Calculated properties

## Mg2Zn3Si (P63/mmc)
r2SCAN results
volume: 16.3 Å³ per atom

## Zr$_{2}$LiNaS$_{5}$ (C2/m)
r2SCAN+rVV10 results
volume: 21.3 Å³ per atom

## GaMnLa (P-62m)
r2SCAN results
volume: 23.5 Å³ per atom

## Be$_{2}$Ir$_{4}$V$_{4}$Ge$_{3}$ (R3m), nonmagnetic calculation
r2SCAN results
volume: 14.7 Å³ per atom

## GeH (I213)
r2SCAN results
volume: 16.6 Å³ per atom

## Cs2BiIO6 (Fm-3m)
r2SCAN+rVV10 results
volume: 15.9 Å³ per atom

## AuAgCl$_{4}$ (I4/m)
rev-vdW-DF2 results
volume: 24.1 Å³ per atom
lab value: AuAgCl4 (C2/c): volume 24.88 Å³/atom (diffraction)

## Ti2S (P4/nmm)
PBE results
volume: 16.1 Å³ per atom
lab value: Ti2S (Pnnm): volume 14.72 Å³/atom (diffraction)

## BeHF (Cmc2$_{1}$)
r2SCAN+rVV10 results
volume: 8.7 Å³ per atom

## OsLiO$_{3}$ (P321)
r2SCAN results
volume: 11.1 Å³ per atom

## NiThPN (P4/nmm)
r2SCAN results
volume: 16.4 Å³ per atom

## Bi$_{2}$Au$_{3}$K$_{3}$ (R-3m)
PBE results
volume: 32.6 Å³ per atom

## AlLiC (Pnma)
r2SCAN+rVV10 results
volume: 10.0 Å³ per atom

## HfO (P-62m)
r2SCAN results
volume: 12.4 Å³ per atom

## Mg$_{7}$LaKAs$_{6}$ (P312)
r2SCAN results
volume: 23.9 Å³ per atom

## Al$_{3}$Be$_{2}$Ni$_{4}$ (I4/mmm)
PBE results
volume: 11.0 Å³ per atom